Zr6CN5 [P2/m] was studied in SCAN, where its calculated band gap equals 0.00 eV.

orthorhombic In2AlSb3 [C2221, orthorhombic] was studied in SCAN (remark: doubtful: it includes the strain energy of another functional's geometry), where its formation energy from the elements equals -0.19 eV/atom.

cubic HfSiO4 [F-43m, cubic] was studied in DFT-PBEsol, where its bulk modulus equals 112 GPa.

Within DFT-PBE, tetragonal CdMgZn2Se4 [P-42m, tetragonal] (+2.4% biaxial strain in the (110) plane) is found to have a lattice parameter a of 5.910 Å, a lattice parameter c of 6.111 Å, a D_calc of 4.542 g/cc, a mean nearest-neighbour (NN) spacing of 2.553 Å, a minimum first-shell distance around Cd of 2.681 Å and a first-shell Cd bond distance (max.) of 2.698 Å.

natroxalate (NaCO2) was studied in GLLB-SC (remark: doubtful: the differences between the cells may be largely numerical noise or rounding), where its hole conductivity effective mass (directional harmonic mean) equals 3.241 m_0.

Within DFT-PBE, rhombohedral InGaAl2O6 [R3, rhombohedral] (-1.2% biaxial strain in the (0001) plane) is found to have an out-of-plane strain normal to (0001) of 0.783 %.

Within DFT-PBEsol, Pb2SnTi3O9 [P4/mmm] is found to have a lattice parameter a of 3.913 Å, a lattice parameter c of 11.74 Å, a D_calc of 7.580 g/cc and a mean nearest-neighbour (NN) spacing of 2.116 Å.

tetragonal PtGeO2 [P4mm, tetragonal] was studied in rev-vdW-DF2, where its calculated band gap equals 0.61 eV.

TlSe-type In0.5Ga0.5Se was studied in PET-OMAD-S (machine-learned potential), where its formation energy from the elements equals -0.47 eV/atom.

Within DFT-PBEsol, rhombohedral AlGaO3 [R-3, rhombohedral] (-1.5% biaxial strain in the (0001) plane) is found to have a calculated minimum direct band gap of 4.414 eV. In experiments on AlGaO3 (alloy, R-3c), the band gap is 6.45 eV (film, XPS energy-loss onset).

InTe [P-6m2] (-0.75% biaxial strain in the (0001) plane) was studied in PBE+D4, where its hole conductivity effective mass (directional harmonic mean) equals 0.102 m_0, its strain energy E_s equals 0.755 meV/atom and its mean biaxial stress (tension positive) equals -0.472 GPa. Experiment gives unstrained InTe (tetragonal, I4/mcm) a hole mass of 0.26 m_e.

CuGe2SnO5 [P3m1] was studied in DFT-PBE, where its electronic density of states near the Fermi level (within about 0.2 eV) equals 0.243 states/eV per atom, its degree of spin polarisation around E_F equals -28.60 % and its maximum local spin moment equals 0.110 Bohr magnetons.

Within TPSS, zinc-blende CdS [F-43m] (+3% biaxial strain in the (111) plane) is found to have a mean atomic volume of 27.1 A^3/atom. As measured, unstrained CdS (F-43m) has a volume of 24.81 Å³/atom (diffraction).

tetragonal PdAu3 [I4/mmm, tetragonal] was studied in vdW-DF-cx, where its calculated band gap equals 0.00 eV.

rhombohedral ordered Cd0.5Zn0.5Se [R3m, rhombohedral] was studied in DFT (LDA), where its mean atomic volume equals 24.4 A^3/atom.

Within rev-vdW-DF2+U, tetragonal Hf2TiN2O [I4/mmm, tetragonal] is found to have an electronic density of states near the Fermi level (within about 0.2 eV) of 0.469 states/eV per atom.